Simulation summary

trigonal Sr5Ta4O15 (P-3m1) was studied in DFT-HSE06, where its calculated Eg^dir equals 4.48 eV and its calculated energy gap including spin-orbit interaction equals 4.35 eV. Measurements on it find a band gap of 4.75 eV (hexagonal, powder) and a band gap of 4.51 eV (powder, optical absorption).

Cu2Te2Se (P-1) was studied in linear response in r²SCAN, where its λep (r2SCAN) equals 0.40.

GdFeO3-type BaZrS3 was studied in AMSET without the carriers' screening of phonons (r²SCAN's bands fitted to HSE06's, with spin-orbit coupling), where its AMSET-calculated electron mobility μe at 600 K equals 15 cm²/Vs, its n-type PF_max at 600 K calculated with AMSET equals 16.6 μW/(cm K²), its AMSET-predicted Seebeck coefficient α at 600 K for 10¹⁹ cm⁻³ electron doping equals -412 μV K⁻¹, its maximum n-type thermoelectric figure of merit at 600 K for an assumed κL equals 0.59, its electron mobility μe at 600 K along the second-highest-mobility axis (AMSET) equals 12 cm²/Vs and its polar optical phonon scattering rate of electrons in the pure crystal at 600 K equals 282.5 per ps.

HfTe (P4/nmm) was studied in DFT-r2SCAN, where its line resistivity at 8 nm linewidth and 300 K (square cross-section, r2SCAN) equals 99.4 μΩ-cm.